PBEsol predicts that NaInS2 (R-3m) (on the lattice of NaBiS2) (remark: without LO-TO splitting) has a highest-frequency Γ mode without LO–TO splitting of 246 cm^-1. In experiments on NaInS2 (rhombohedral layered, R-3m), the highest zone-centre phonon is 293 cm⁻¹ (film, 300 K, Raman).
PBE gives Fe5Co2Pt3 (P4/mmm) a net magnetization of 1.89 μB per atom.
PBE gives tetragonal HfO8Si3 (P-4) a mass density of 2.893 g/cm^3, a mean distance to the closest neighbouring atom of 1.652 angstrom, an a-axis lattice constant of 5.321 angstrom, a lattice constant c of 7.923 angstrom and an average of the 4 shortest interatomic distances from the Hf site of 1.927 angstrom.
PBEsol predicts that monoclinic Ge3O8Zr (P2/c) (P2/c order with 50% unlike pairs) has an E_f of -2.07 eV/atom.
PET-OMAD-S (machine-learned potential) predicts that tetragonal titanium mercury nitride Ti2HgN2 (P4mm) (at 5 GPa) has an average volume per atom of 15.1 Å³/atom.
PBE gives Zn2InAl3O8 (R-3m) a m_h* (harmonic average over directions) of 1.828 m_e.
r²SCAN predicts that hexagonal gold nickel oxide AuNiO2 (P6_3/mmc) has an average DOS within approximately ±0.2 eV of the Fermi level of 0.388 states/eV per atom, a spin polarization ratio near the Fermi energy of 92.25 % and a maximum spin magnetic moment on a single atom of 1.077 μ_B.
SevenNet-0 (machine-learned potential) predicts that rhombohedral BGaSb2 (R3m) has an E_f of 0.26 eV/atom.